DFT results

compound & symmetry & system & lab value & functional & result \\
\hline
HfZr3C4 & C2/m & +3% biaxial strain in the (010) plane & - & GGA-PBE & lattice constant a 11.34 Å; lattice constant b 3.271 Å; lattice constant c 5.922 Å; density 7.681 g/cm³; mean distance to the nearest neighbour 2.361 Å; shortest distance from Zr to its first shell of neighbours 2.367 Å \\
monoclinic ZrO2 & - & -1.6% biaxial strain in the (100) plane & ZrO2 (P21/c): a = 5.148, b = 5.203, c = 5.316 Å (on the paper's own axes); unstrained ZrO2 (monoclinic, P21/c): density 5.65 g/cm³ & GGA-PBE & lattice constant a 5.254 Å; lattice constant b 5.161 Å; lattice constant c 5.294 Å; density 5.784 g/cm³; mean distance to the nearest neighbour 2.086 Å; shortest distance from Zr to its first shell of neighbours 2.052 Å \\
westerveldite (FeAs) & - & -1.2% biaxial strain in the (010) plane & FeAs (orthorhombic MnP-type, Pnma): a = 5.439, b = 3.373, c = 6.026 Å (300 K, powder XRD, on the paper's own axes); unstrained FeAs (Pnma): density 7.83 g/cm³ & GGA-PBE & lattice constant a 5.402 Å; lattice constant b 3.313 Å; lattice constant c 5.972 Å; density 8.126 g/cm³; mean distance to the nearest neighbour 2.322 Å; shortest distance from Fe to its first shell of neighbours 2.322 Å \\
ordered W0.5Mo0.5S2 & Pm & +1.5% biaxial strain in the (001) plane & - & PBE+D3(BJ) & lattice constant a 5.548 Å; lattice constant b 3.203 Å; lattice constant c 6.245 Å; density 6.393 g/cm³; mean distance to the nearest neighbour 2.411 Å; shortest distance from Mo to its first shell of neighbours 2.412 Å \\
Cs2Mn2O3 & P21/c & - & - & PBE+U & lattice constant a 6.247 Å; lattice constant b 6.660 Å; lattice constant c 7.085 Å; β of the conventional cell 113.7 ° \\
FeCoPt2B4 & Pm & -0.8% biaxial strain in the (100) plane & - & DFT-LDA & lattice constant a 3.844 Å; lattice constant b 2.996 Å; lattice constant c 6.246 Å; density 12.66 g/cm³; mean distance to the nearest neighbour 1.946 Å; shortest distance from B to its first shell of neighbours 1.800 Å \\
W2MoO9 & Cmmm & +3% biaxial strain in the (001) plane & - & GGA-PBEsol & lattice constant a 7.629 Å; lattice constant b 13.18 Å; lattice constant c 3.790 Å; density 5.295 g/cm³; mean distance to the nearest neighbour 1.921 Å; shortest distance from O to its first shell of neighbours 1.895 Å \\
Er2Ni3B6 & Cmmm & - & a = 7.701, b = 8.632, c = 3.462 Å (on the paper's own axes) & GGA-PBE & lattice constant a 7.674 Å; lattice constant b 8.613 Å; lattice constant c 3.451 Å \\